Computed values

RbInAsH (P3m1, #156) by GW (G0W0@HSE06) → theoretical band gap 1.8 eV
Ga8PAs5Sb2 (R3m), on the lattice of Al8PAs5Sb2 by GGA-PBEsol → theoretical band gap 0.0 eV
TiRh2Ni (P4/mmm, #123) by LDA+SOC → theoretical band gap 0.0 eV
Cu2FeI4 (I-42m, #121) by HISS (remark: doubtful) → theoretical band gap 3.4 eV
TaPt (Cmcm), +3% biaxial strain in the (010) plane, other dimensions held by HSE06 → theoretical band gap 0.0 eV; vs observed: unstrained TaPt (phase not stated): band gap 0 eV (a metal, no gap)
Ti2VSi2 (P4/mbm), +0.5% uniaxial strain along [110] by HISS → theoretical band gap 0.0 eV
CaMg2N2 (P-3m1, #164), -2.25% [0001] uniaxial strain, lateral dimensions fixed by BLYP → theoretical band gap 2.3 eV; vs observed: unstrained CaMg2N2 (P-3m1): band gap 3.25 eV (powder, optical reflectance)
InGaBP3 (Imm2, #44) by HSEsol → theoretical band gap 1.1 eV
CuGa3P2Se2 (P-4m2) by B3LYP → theoretical band gap 1.8 eV
HfZrS3Se (Pm), +2% uniaxial strain along [001] by HSE06+D3 → theoretical band gap 1.6 eV
Lu3TaN4 (Cmmm, #65) by HSE06 → theoretical band gap 0.0 eV
MoCuAl (I4mm, #107) by MS1 → theoretical band gap 0.0 eV
ordered Cs0.25Rb0.75I2 (Cm, #8) by DSH → theoretical band gap 2.1 eV
InAl4N3As2 (R3m), on the lattice of InGa4N3As2 by LDA → theoretical band gap 0.0 eV
Rb2CaCl2I2 (I4/mmm), -1% biaxial strain in the (001) plane by HSE06 → theoretical band gap 5.2 eV
ordered GaP0.25As0.75 (Pm, #6), in the Al4PAs3 lattice by r²SCAN → theoretical band gap 1.1 eV; vs observed: GaP0.25As0.75 (alloy, F-43m): band gap 1.72 eV (film, photoluminescence)
MgZn2Se3 (Imm2) by HISS → theoretical band gap 3.2 eV
ordered Rb0.5Na0.5ZnP (P-3m1, #164) by HSE06 → theoretical band gap 1.7 eV
CsLiMgS2 (C2/m, #12) by HSE06 → theoretical band gap 4.2 eV
ordered Li3As0.5P0.5 (P-6m2, #187) by HSEsol → theoretical band gap 1.2 eV
ordered Mg0.5Cd0.5S (P4/mmm, #123) by HSE06 → theoretical band gap 1.2 eV
ordered Hf0.5Zr0.5N (P63/mmc, #194) by HSE06 → theoretical band gap 0.0 eV
Ca5AsP7 (Cm) by DSH → theoretical band gap 1.9 eV
FeNiP (P-62m, #189), +3.6% [11-20]/[0001] shear strain by LDA → theoretical band gap 0.0 eV